Computed values

- CoH in Fm-3m: DFT (PBE) elastic Debye temperature 680.1 K
- tantalum tin sulfide Ta3SnS6 in P63/mcm, #193: DFT (PBEsol) volume 20.6 Å³/atom
- rock-salt silicon carbide in Fm-3m, #225, +1% biaxial strain parallel to (001): PET-MAD-S 1.6 (machine-learned potential) (remark: without LO-TO splitting) highest zone-center phonon 453 cm-1 [expt.: unstrained SiC (3C (zinc blende), F-43m): highest zone-centre phonon 797.5 cm⁻¹ (292 K, FTIR reflectance)]
- lithium cobalt tantalum oxide Li2Co3TaO8 in R-3m, #166: DFT (PBE) density 5.986 g/cm³, mean distance to the nearest neighbour 1.932 Å, lattice constant a 5.838 Å, lattice constant c 14.09 Å, mean distance from the Ta site to its 6 nearest neighbours 2.007 Å
- ScBCO, freestanding sheet: DFT (PBEsol) mean distance to the nearest neighbour 1.819 Å, height between the outermost atoms 3.054 Å, lattice constant a 2.984 Å, mean distance from the Sc site to its 4 nearest neighbours 1.983 Å
- Hg2STe in R-3m, at 3 GPa: r2SCAN meta-GGA (remark: doubtful: it includes the strain energy of another functional's geometry) enthalpy relative to the P4/nmm structure 10.32 meV/atom
- CsRbIn2Cl6 in F-43m: LAK (remark: doubtful: it includes the strain energy of another functional's geometry) formation energy -1.80 eV/atom
- BiIn3Se2Te4, freestanding sheet: HSE06 hybrid DFT calculated band gap 1.17 eV
- rock-salt ZnO in Fm-3m: PET-OMat-S (machine-learned potential) volume 10.2 Å³/atom [expt.: ZnO (P63mc): volume 11.80 Å³/atom (diffraction)]
- titanium dioxide in P3221, #154, +0.8% biaxial strain parallel to (0001): LAK volume 20.2 Å³/atom [expt.: unstrained TiO2 (P42/mnm): volume 10.40 Å³/atom (diffraction)]
- ordered SrZr0.5Ti0.5O3 in P4/mmm, #123: DFT (PBE) calculated smallest direct gap 2.155 eV
- Y3Sc3InN7 in R3m: PET-OMat-S (machine-learned potential) lowest optical phonon at the zone centre (negative if imaginary) 65.39 cm⁻¹
- ordered Ge1.5Si1.5N4 in C2, #5, -1.2% biaxial strain parallel to (010): DFT (PBE) lattice constant a 9.322 Å, lattice constant b 6.770 Å, lattice constant c 6.541 Å, density 4.667 g/cm³, mean distance to the nearest neighbour 1.766 Å, shortest distance from Ge to its first shell of neighbours 1.842 Å
- Ga2TeSe, sheet: DFT (PBE) calculated smallest direct gap 1.332 eV
- defect chalcopyrite cadmium indium selenide, +3.6% biaxial strain parallel to (100): PBE+D3(BJ) calculated smallest direct gap 0.863 eV [expt.: unstrained CdIn2Se4 (β, I-4): smallest direct gap 1.49 eV (absorption edge)]
- quartz (silica) in P3221, #154: DFT (PBEsol) volume 12.9 Å³/atom [expt.: volume 12.58 Å³/atom (diffraction)]
- DyGaO3 in R3c: MACE-MPA-0 (machine-learned potential) shear modulus (Hill average) 62.95 GPa, Young's modulus (Hill average) 162.3 GPa, elastic constant C11 281.3 GPa, elastic constant C12 141.4 GPa, elastic constant C13 74.19 GPa, elastic constant C33 132.4 GPa
- ordered Si2.5Ge0.5N4 in Pm, #6, -1.5% biaxial strain parallel to (001): DFT (PBE) hole mass (harmonic mean over directions) 1.203 m_e, energy relative to the unstrained cell 6.982 meV/atom, mean in-plane stress, positive in tension -6.769 GPa
- Fe2AsI, sheet, +1% uniaxial strain in its plane, at right angles to a shortest lattice vector: DFT (PBE) magnetic moment 1.33 μB/atom
- HFeO2 in P-1, #2: LDA (VWN) largest spin moment on one atom 3.510 μB [expt.: HFeO2 (Pnma): ordered moment 3.64 μB (for Fe, 64.8 K, neutron powder diffraction)]
- ordered ZnSe0.5Te0.5 in P-4m2, #115, uniaxial strain ∥ [110]: +2%: DFT (PBE) (remark: without LO-TO splitting) highest zone-center phonon 181 cm-1
- ordered Si0.5Ge0.5 in P63/mmc, #194: r2SCAN+rVV10 (remark: doubtful: it includes the strain energy of another functional's geometry) energy relative to the I-4m2 structure 430.9 meV/atom
- niobium nickel silicide NbNiSi in Pnma, #62: DFT (PBE) volume 13.7 Å³/atom
- 2H-SnS2 in P-3m1, +0.8% biaxial strain in the (0001) plane: PBE+D3(BJ) lowest optical phonon at the zone centre (negative if imaginary) 197.9 cm⁻¹, mean electronic relative permittivity 8.253, long-wavelength refractive index (mean over directions) 2.873 [expt.: unstrained SnS2 (P-3m1): electronic permittivity 5.7 (along c), refractive index 2.85 (at 589 nm, middle principal value)]
- ordered Sn0.1Si0.9 in I-4m2, #119, uniaxial strain ∥ [001]: +1%: LAK energy relative to the unstrained cell 0.845 meV/atom, uniaxial stress, positive in tension 1.310 GPa
- calcium gallium oxide CaGa4O7 in C2/c, #15, +1% biaxial strain parallel to (001): PBE+D3 calculated band gap 2.42 eV
- Fe2Co3Pt3 in P-4m2, -1.6% biaxial strain in the (001) plane: CHGNet 0.3.0 (machine-learned potential) energy relative to the unstrained cell 1.055 meV/atom, mean in-plane stress, positive in tension -0.816 GPa
- molybdenum vanadium sulfide MoVS4 in P-6m2, #187: r2SCAN+rVV10 density of states within about 0.2 eV of the Fermi level 0.121 states/eV per atom, spin polarisation near the Fermi level -52.12 %, largest spin moment on one atom 1.000 μB
- ordered Si0.625Ge0.375 in P-43m, #215, +1.2% biaxial strain parallel to (111): revPBE electron effective mass 0.33 m_e
- ZrSi5N8 in I-4, #82, with the lattice vectors of GeSi5N8: RPBE calculated smallest direct gap 3.647 eV
- ordered Sn0.2Si0.8C in P3m1, #156: GFN1-xTB (tight binding) hole mass (harmonic mean over directions) 1.133 m_e, shear modulus (Hill average) 121.8 GPa, Young's modulus (Hill average) 303.5 GPa, elastic constant C11 399.1 GPa, elastic constant C12 123.8 GPa
- SnGe2Si2 in Cm, +1.5% biaxial strain in the (001) plane, other dimensions held: r2SCAN meta-GGA mean distance to the nearest neighbour 2.451 Å, shortest distance from Ge to its first shell of neighbours 2.408 Å, longest distance from Ge to its first shell of neighbours 2.657 Å